PBEsol+DMFT on the frontier bands at 600 K predicts that LaCrSbO$_{6}$ (C2, monoclinic) (bands: pbesol, kelvin: 600) has an instantaneous local moment along one axis by DMFT on the frontier bands of 2 μB.
r2SCAN+DMFT on the frontier bands at 600 K gives SrMn2O4 (Ama2) (bands: r2scan, kelvin: 600) an instantaneous local moment along one axis by DMFT on the frontier bands of 3.98 μB.
PBEsol+DMFT on the frontier bands at 600 K, paramagnetic predicts that vanadium trichloride (R-3, rhombohedral) has an instantaneous local moment along one axis by DMFT on the frontier bands of 2 μB, a gap of the paramagnet by DMFT on the frontier bands of 2.6 eV and a lasting local moment by DMFT on the frontier bands of 2 μB. In the lab, VCl3 (R-3) shows a band gap of 2.08 eV (film, 1 layer, 4.3 K, scanning tunnelling spectroscopy).
r2SCAN+DMFT on the frontier bands at 600 K gives Li$_{4}$CoTiO$_{6}$ (P2/m, monoclinic) (bands: r2scan, kelvin: 600) an instantaneous local moment along one axis by DMFT on the frontier bands of 1.01 μB.
r2SCAN+DMFT on the frontier bands at 600 K predicts that vanadyl molybdate (P4/nmm, tetragonal) (bands: r2scan, kelvin: 600) has an instantaneous local moment along one axis by DMFT on the frontier bands of 0.99 μB.